DFT results

Crystal & Space group & System & observed & Method & Remark & Enthalpy of formation [eV per atom] \\
\hline
Al5 Pd3 & Pmmm, No. 47 & - & - & HSE & doubtful: it includes the strain energy of another functional's geometry & -0.7 \\
Al2 C2 Nb1 Zr3 & P3m1, No. 156 & - & - & N12 & - & -0.7 \\
CaPd3Si2 & P6/mmm & - & - & SevenNet-l3i5 (machine-learned potential) & - & -0.8 \\
Al1 As1 B3 P3 & Cm, No. 8 & - & - & RPA@r2SCAN & - & -0.2 \\
Mn2 Ni3 Pt1 Ru2 & C2/m, No. 12 & - & - & PET-OMat-S (machine-learned potential) & - & 0.0 \\
Ba4Sr6PdPt & Pmmm & - & - & MACE-MPA-0 (machine-learned potential) & - & -0.3 \\
Ag1 Cu4 Pt3 & P2/m, No. 10 & - & - & PET-OMat-S (machine-learned potential) & - & -0.1 \\
Ag2 Sr1 Te2 & I4/mmm, No. 139 & - & - & HSE & - & -0.8 \\
Cd1 In1 La1 Se2 Te1 & Pm, No. 6 & - & - & GGA-PBEsol & - & -0.9 \\
Na2 S2 Sr1 & I4/mmm, No. 139 & - & - & PET-OMAD-S (machine-learned potential) & - & -1.3 \\
Ag1 Cu2 Fr1 S2 & C2/c, No. 15 & chemically ordered, P$\bar{1}$ & - & GGA-PBEsol & - & -0.5 \\
Ba1 Ca1 O6 Sn2 & P4/mmm, No. 123 & - & - & LDA & doubtful: it includes the strain energy of another functional's geometry & -2.5 \\
Au2TiF6 & P-31m & - & - & GGA-PBEsol & - & -1.9 \\
K2BaSiSe4 & I-42m & - & - & GGA-PBEsol & - & -1.1 \\
RhCo & C2/m & - & - & WC & doubtful: it includes the strain energy of another functional's geometry & 0.1 \\
Ag2 Au1 F6 Ga1 & C2/m, No. 12 & - & - & optB88-vdW & doubtful: it includes the strain energy of another functional's geometry & -1.7 \\
Ag1 Pt5 Se1 & P4/mmm, No. 123 & - & - & r2SCAN+rVV10 & - & 0.0 \\
Al2 Ge1 Ru12 & I4/m, No. 87 & - & - & BLYP & doubtful: it includes the strain energy of another functional's geometry & 0.0 \\
Au4 Ba1 Pb4 Sr3 & C2/m, No. 12 & - & - & GGA-PBEsol & - & -0.6 \\
Ca8Ni3Pb & Pm & - & - & SCAN+rVV10 & doubtful: it includes the strain energy of another functional's geometry & -0.2 \\
GeSi5 & Fmm2 & - & - & vdW-DF-cx & doubtful: it includes the strain energy of another functional's geometry & 0.1 \\
Cs1 Na2 O4 V1 & I$\bar{4}$2m, No. 121 & - & - & r²SCAN & - & -2.3 \\
SrPbO3 & Pm-3m & - & SrPbO3 (Pnma): formation enthalpy = -1.968 eV/atom (powder, 298.15 K, isoperibol solution calorimetry in 6M HCl) & r2SCAN+rVV10 & - & -1.9 \\
Br6 Cd1 Pb2 & R$\bar{3}$m, No. 166 & - & - & MS0 & doubtful: it includes the strain energy of another functional's geometry & -0.9 \\
Cu4 Ge2 Ni5 Sb1 & P3m1, No. 156 & - & - & HSE & doubtful: it includes the strain energy of another functional's geometry & -0.1 \\
Zr2RhCo & R-3m & - & - & r²SCAN & - & -0.6 \\
Pd6In2SnSb & P-6m2 & - & - & GGA-PBEsol & - & -0.4 \\
Hf2 S4 Se2 Ta1 & P3m1, No. 156 & - & - & SevenNet-l3i5 (machine-learned potential) & doubtful: it includes the strain energy of another functional's geometry & -1.2 \\
Mg1 Pt6 Ti1 & P4/mmm, No. 123 & - & - & PET-OMat-S (machine-learned potential) & - & -0.8 \\
Be2 Hg3 Se4 Te1 & Imm2, No. 44 & - & - & r²SCAN & - & -0.4 \\
C$_{6}$H$_{9}$N$_{3}$Se$_{2}$ & P2$_{1}$, No. 4 & - & - & r2SCAN+D3(BJ) & - & 0.0 \\
Cs4 O4 Pt1 & C2/m, No. 12 & - & - & GGA-PBEsol & - & -1.2 \\